Computed values

PBEsol run on AgSeO3 (space group P21/m), +4.5% biaxial strain in the (001) plane finished: V/N = 12.9 Å³ per atom
optPBE-vdW run on Sr3N2 (tristrontium dinitride) (space group C2/m) finished: E_form = -0.65 eV atom⁻¹ [experimental value: Sr3N2 (phase not stated): formation enthalpy -93.5 kcal/mol, or -0.811 eV/atom (298 K)]
MACE-MPA-0+D3(BJ) (machine-learned potential) run on GaAuSTe (space group Cc) finished: K0 = 31 GPa
rVV10 run on CaSnO3 (calcium tin oxide) (space group C2/m) finished: V/N = 14.2 Å³ per atom [experimental value: CaSnO3 (Pm-3m): volume 10.97 Å³/atom (diffraction)]
PBEsol run on Mg2SrF6 (space group P-31m) finished: K0 = 72 GPa
rVV10 run on Ta2WPtSe8 (space group P3m1) finished: lowest zone-centre optic mode frequency (negative when imaginary) = 10.96 cm⁻¹
mBJ run on ZrSiO4 (zirconium orthosilicate) (space group I41/a), keeping the ZrGeO4 lattice finished: calculated band gap = 4.86 eV [experimental value: unstrained ZrSiO4 (I41/amd): band gap 7.1 eV (estimate from synchrotron-excited luminescence spectra)]
MS2 run on InZnMg (space group F-43m) finished: E_form = -0.06 eV atom⁻¹